beta-NaFeO2-type LGSe; AM05; cell length a 6.884 Å; unit-cell parameter b 8.295 Å; lattice constant c 6.593 Å [expt.: a = 6.832, b = 8.237, c = 6.535 Å (diffraction, on the paper's own axes)]
A15 V3Ir [Pm-3n]; HSEsol; cell length a 4.697 Å [expt.: a = 4.788 Å (experimental value quoted from ICSD 104591)]
yttrium gallium garnet (Y₃Ga₅O₁₂); revPBE; cell length a 12.495 Å [expt.: a = 12.27 Å (garnet)]
B2 cobalt aluminide; revPBE+D3; cell length a 2.805 Å [expt.: a = 2.85 Å (CsCl type)]
monoclinic tungsten violet oxide; PBE; cell length a 14.178 Å; unit-cell parameter b 3.815 Å; lattice constant c 17.868 Å; β angle 110.62 degrees [expt.: a = 18.329, b = 3.784, c = 14.037 Å (polycrystal, powder X-ray diffraction, on the paper's own axes)]
RbH2PO4 [I-42d]; vdW-DF-cx; cell length a 7.580 Å; lattice constant c 7.253 Å [expt.: a = 7.608, c = 7.298 Å (H2_2)]
double perovskite NbInSr₂O₆ [P2₁/c]; PBEsol; cell length a 5.702 Å; unit-cell parameter b 5.761 Å; lattice constant c 9.900 Å; β angle 125.26 degrees [expt.: a = 5.733, b = 5.748 Å (X-ray powder diffraction, on the paper's own axes)]
rhombohedral barium orthovanadate [R3̄m]; HSEsol; cell length a 5.722 Å; lattice constant c 21.072 Å [expt.: a = 5.781, c = 21.289 Å (powder X-ray diffraction)]
cubic Ir₂Gd [Fd3̄m]; RPBE; cell length a 7.653 Å [expt.: a = 7.55 Å (C15 Cu2Mg type)]
Sr2AlNbO6 [Fm-3m]; r²SCAN+rVV10; cell length a 7.767 Å [expt.: a = 7.779 Å (295 K, X-ray powder diffraction)]
orthorhombic NiCeC₂ [Amm2]; PBE+D3; cell length a 3.779 Å; unit-cell parameter b 4.512 Å; lattice constant c 5.958 Å [expt.: a = 3.876, b = 4.548, c = 6.161 Å (orthorhombic NiCeC2 type, 300 K, neutron powder diffraction, on the paper's own axes)]
monoclinic lithium metazirconate [C2/c]; optB88-vdW; cell length a 5.378 Å; unit-cell parameter b 9.064 Å; lattice constant c 5.407 Å; β angle 111.85 degrees [expt.: a = 5.427, b = 9.031, c = 5.423 Å (powder X-ray diffraction, on the paper's own axes)]
rock-salt strontium telluride [Fm3̄m]; optB86b-vdW; cell length a 6.650 Å [expt.: a = 6.65 Å (rock salt)]
orthorhombic cobalt niobate [Pbcn]; revPBE+D3 (remark: D3 may have made this false); cell length a 14.108 Å; unit-cell parameter b 5.745 Å; lattice constant c 5.036 Å [expt.: a = 14.134, b = 5.702, c = 5.038 Å (orthorhombic columbite, 2.5 K, Pbcn setting, diffraction, on the paper's own axes)]
K2Te [Fm-3m]; HSEsol; cell length a 8.093 Å [expt.: a = 8.168 Å (antifluorite)]
orthorhombic NbCuCs₂Se₄ [Fddd]; BLYP; cell length a 5.944 Å; unit-cell parameter b 15.505 Å; lattice constant c 27.151 Å [expt.: a = 5.804, b = 14.486, c = 25.418 Å (293 K, diffraction, on the paper's own axes)]